| compound | space group | case | functional | average volume per atom [A^3/atom] | experimental value |
|---|---|---|---|---|---|
| hexagonal Nb2TaZrN4 | P-6m2 | uniaxial strain ∥ [0001]: -3% | rev-vdW-DF2 | 10.8 | - |
| orthorhombic tridymite (SiO2) | C2221 | +2% uniaxial strain along [001] | non-SCC DFTB (tight binding) | 14.2 | unstrained SiO2 (C2221): volume = 15.08 Å³/atom (diffraction) |
| rhombohedral PbSi6C4Ge3 | R3m | - | LDA | 14.6 | - |
| MoSTe | P-3m1 | - | PET-MAD-S 1.6+D3(BJ) (machine-learned potential) | 21.6 | - |
| monoclinic ordered Sc0.75Ga0.25N | C2/m | - | PET-OMat-S+D3(BJ) (machine-learned potential) | 10.9 | - |
| hexagonal gadolinia | P-3m1 | - | PBEsol | 13.9 | Gd2O3 (Ia-3): volume = 15.70 Å³/atom (diffraction) |
| trigonal V2TiNa6F18 | P-3m1 | - | PBE+U | 14.0 | - |
| Ti5Pt5Ge3Si2 | R3m | -1.2% biaxial strain in the (0001) plane | SevenNet-0 (machine-learned potential) | 17.5 | - |
| monoclinic TaSbSe5 | Pm | P = 12 GPa | LDA | 20.6 | - |
| tetragonal ZrCo2PbO6 | P4/mmm | - | PBEsol | 10.1 | - |
| tetragonal PbSnBa2O6 | P4/mmm | - | PBEsol | 14.9 | - |
| tetragonal ScLa | P4/mmm | - | LDA | 27.3 | - |
| tetragonal zirconium silicon sulfide (ZrSiS) | P4/nmm | - | PBE | 17.2 | volume = 16.86 Å³/atom (diffraction) |
| GaAlAsSb | P3m1 | +2% biaxial strain in the (0001) plane | LDA | 25.7 | - |
| zinc-blende indium(III) nitride | - | biaxially strained by +1% in the (111) plane | GFN1-xTB (tight binding) | 17.6 | unstrained InN (P63mc): volume = 15.39 Å³/atom (diffraction) |
| In2Al3P2As3 | R3m | - | r2SCAN | 24.0 | - |
| zinc-blende lithium fluoride | - | - | LDA | 9.7 | LiF (Fm-3m): volume = 8.17 Å³/atom (diffraction) |
| cubic BTO | Pm-3m | P = 1.5 GPa | PBE | 12.9 | BaTiO3 (Pm-3m) at ambient pressure: volume = 12.86 Å³/atom (diffraction) |
| cubic Al2Pd | Fm-3m | - | PBEsol | 17.0 | - |
| InMn2AlSn2 | P4mm | spins alternating (100) planes | PBE | 20.0 | - |
| tetragonal ordered SrHf0.5Zr0.5O3 | P4/mmm | P = 2 GPa | PET-MAD-S 1.6 (machine-learned potential) | 13.9 | - |
| anatase titania | I4_1/amd | P = 9 GPa | SevenNet-l3i5+D3(BJ) (machine-learned potential) | 11.0 | TiO2 (I41/amd) at ambient pressure: volume = 11.37 Å³/atom (298 K, diffraction) |
| W2Mo2SeTe7 | Pm | +1% biaxial strain in the (001) plane | PBE+D3(BJ) | 24.3 | - |
| cubic SrMoO3 | Pm-3m | - | r2SCAN | 12.6 | - |